Calculated properties

When ordered Ge0.2Si0.8 (R3m) is calculated with PBE, the volume is 21 Å³ per atom. We ran PBE on Co2Cu (I4/mmm) and found that its volume is 11 Å³ per atom. When In3PAs2 (Imm2) is calculated with r2SCAN, the volume is 28 Å³ per atom. When cubic lithium bismuthide is calculated with SevenNet-0 (machine-learned potential), the volume is 19 Å³ per atom. We ran PET-MAD-S 1.6 (machine-learned potential) on Hf2Zr3CN4 (R-3m) (-1% biaxial strain in the (0001) plane) and found that its volume is 12 Å³ per atom. When Al2NP (P-6m2) (at 4 GPa) is calculated with PBE+D3(BJ), the volume is 15 Å³ per atom. We ran PBE+U on Eu2SmRu6Sn5 (Immm) and found that its volume is 21 Å³ per atom. When HfO2 (hafnium oxide) (P42/nmc) is calculated with SCAN, the volume is 11 Å³ per atom. In experiments on HfO2 (P21/c), the volume is 11.53 Å³/atom (diffraction).